Simulation summary

Mg3Sc2N4 [Cm], spin polarization neglected by DFT (r2SCAN) -> volume per atom 13.5 Å³ per atom
FePb2Sb [C2/m] by r²SCAN+rVV10 -> volume per atom 27.3 Å³ per atom
NiGa3O3 [P321] by DFT (r2SCAN) -> volume per atom 10.9 Å³ per atom
Ba3LaGaIr2O12 [R3m] by DFT (r2SCAN) -> volume per atom 13.0 Å³ per atom
LiAlH4 [P2/c] by DFT (r2SCAN) -> volume per atom 8.4 Å³ per atom; vs experimental value: LiAlH4 (P21/c): volume = 11.47 Å³/atom (diffraction)
Ni9N [P-31m] by DFT (r2SCAN) -> volume per atom 10.2 Å³ per atom
CaMn2GeN4 [Cmcm] by DFT (r2SCAN) -> volume per atom 11.4 Å³ per atom
K3Mn5Al2TiO16 [P1] by r²SCAN+rVV10 -> volume per atom 13.4 Å³ per atom
V2Si [I4/mcm] by DFT (r2SCAN) -> volume per atom 13.1 Å³ per atom
LiZr8CoPd8Pb8 [P-42m] by DFT (r2SCAN) -> volume per atom 21.0 Å³ per atom
Fe2SeS2 [P1] by r²SCAN+rVV10 -> volume per atom 19.9 Å³ per atom
Pb2TiO4 [P4/nmm] by r²SCAN+rVV10 -> volume per atom 16.9 Å³ per atom
Fr6Te2S [Pnma] by r²SCAN+rVV10 -> volume per atom 49.1 Å³ per atom
tetragonal CuFe2O4 [I41/amd] by r²SCAN+U -> volume per atom 10.6 Å³ per atom
ScPdB [Fmmm] by DFT (r2SCAN) -> volume per atom 13.3 Å³ per atom
Al2WO6 [P42/mnm], spin polarization neglected by r²SCAN+rVV10 -> volume per atom 9.6 Å³ per atom